rhombohedral NaFe5O8 [R-3m, no. 166] | PBE+U | atomic volume: 11.1 Å3/atom
RuWO5 [Pmma] | PET-OMat-S (machine-learned potential) | atomic volume: 11.8 Å3/atom
tetragonal CaF2 [P4/mmm, no. 123] | PBE+D4 | atomic volume: 14.2 Å3/atom [measured: CaF2 (Fm-3m): volume = 13.59 Å³/atom (diffraction)]
hexagonal Nb4AlC3 [P6_3/mmc, no. 194], biaxially strained by -2.25% in the (11-20) plane | PET-OMAD-S (machine-learned potential) | atomic volume: 12.4 Å3/atom
trigonal ScBP2 [P-3m1, no. 164] | r2SCAN meta-GGA | atomic volume: 15.1 Å3/atom
cubic Ta2MoLi [Fm-3m, no. 225] | DFT (PBE) | atomic volume: 16.4 Å3/atom
Cs2AgSbI6 [P4/mmm], -2.25% uniaxial strain along [110] | MACE-MPA-0 (machine-learned potential) | atomic volume: 45.6 Å3/atom
Sc2InN3 [P-3m1] | MACE-MPA-0 (machine-learned potential) | atomic volume: 12.0 Å3/atom
shandite (Ni3Pb2S2), biaxially strained by -1.5% in the (0001) plane | DFT (PBEsol) | atomic volume: 16.9 Å3/atom [measured: unstrained Ni3Pb2S2 (R-3m): volume = 17.51 Å³/atom (diffraction)]
AgO [P21/c], -0.8% biaxial strain in the (001) plane | DFT (PBE) | atomic volume: 14.2 Å3/atom [measured: unstrained AgO (P21/c): volume = 13.33 Å³/atom (diffraction)]
MnWO5 [P4/n] | PBE+U | atomic volume: 12.7 Å3/atom
tetragonal Ce2TeS [P4/mmm, no. 123], biaxially strained by -1% in the (100) plane | PET-OMat-S (machine-learned potential) | atomic volume: 28.0 Å3/atom
hexagonal TiSe [P6_3/mmc, no. 194], biaxially strained by +1.2% in the (0001) plane | DFT (PBEsol) | atomic volume: 16.7 Å3/atom [measured: unstrained TiSe (P63/mmc): volume = 17.06 Å³/atom (diffraction)]
diamond-cubic Ge [Fd-3m] | DFT (PBE) | atomic volume: 24.0 Å3/atom [measured: volume = 22.63 Å³/atom (298 K, diffraction)]
Ba2SrCr6O15 [C2] | PBE+U | atomic volume: 12.6 Å3/atom
cubic Mo6IrPt [Pm-3, no. 200] | PET-OMat-S (machine-learned potential) | atomic volume: 15.6 Å3/atom
kochkarite (PbBi4Te7), biaxially strained by +0.75% in the (0001) plane | PET-OMAD-S+D3(BJ) (machine-learned potential) | atomic volume: 31.7 Å3/atom
perovskite BaSnO3 | DFT-LDA | atomic volume: 13.8 Å3/atom [measured: volume = 13.87 Å³/atom (diffraction)]
zinc blende ZnS [F-43m, no. 216], biaxially strained by -2% in the (001) plane | Stillinger-Weber (force field) | atomic volume: 19.5 Å3/atom [measured: unstrained ZnS (F-43m): volume = 19.84 Å³/atom (diffraction)]
hexagonal AlN [P6_3/mmc, no. 194] | rev-vdW-DF2 | atomic volume: 15.5 Å3/atom [measured: AlN (P63mc): volume = 10.43 Å³/atom (diffraction)]
monoclinic Ga2AlBAs4 [Pm, no. 6], 1.5 GPa | DFT (PBE) | atomic volume: 20.7 Å3/atom
BaPbZr2O6 [Pmm2], -1.5% biaxial strain in the (001) plane | SevenNet-0 (machine-learned potential) | atomic volume: 15.2 Å3/atom
monoclinic Sb4N3F3 [C2/m, no. 12], 6 GPa | PET-MAD-S 1.6 (machine-learned potential) | atomic volume: 14.2 Å3/atom
cubic V2HfSi [Fm-3m, no. 225] | DFT (PBEsol) (remark: doubtful) | atomic volume: 14.3 Å3/atom
rhombohedral CaZnSn2O6 [R3, no. 146] | rigid-ion Morse (force field) | atomic volume: 12.3 Å3/atom
rhombohedral La2PbHfO6 [R-3, no. 148] | SevenNet-0 (machine-learned potential) | atomic volume: 16.5 Å3/atom
hexagonal BaPt5 [P6/mmm, no. 191], biaxially strained by -1.5% in the (0001) plane | DFT (PBE) | atomic volume: 19.4 Å3/atom
C40 VSi2 [P6222] | MACE-MPA-0 (machine-learned potential) | atomic volume: 12.6 Å3/atom [measured: volume = 12.82 Å³/atom (diffraction)]
trigonal Pb4HgSnSe6 [P-3m1, no. 164] | SevenNet-l3i5 (machine-learned potential) | atomic volume: 28.7 Å3/atom
tetragonal Ga4AlP5 [I-4, no. 82] | GFN1-xTB (tight binding) | atomic volume: 22.3 Å3/atom
CdZnSe2 [R3m], -1% biaxial strain in the (0001) plane | Stillinger-Weber (force field) | atomic volume: 24.8 Å3/atom
BaSnTi2O7 [Imma] | SevenNet-0 (machine-learned potential) | atomic volume: 12.8 Å3/atom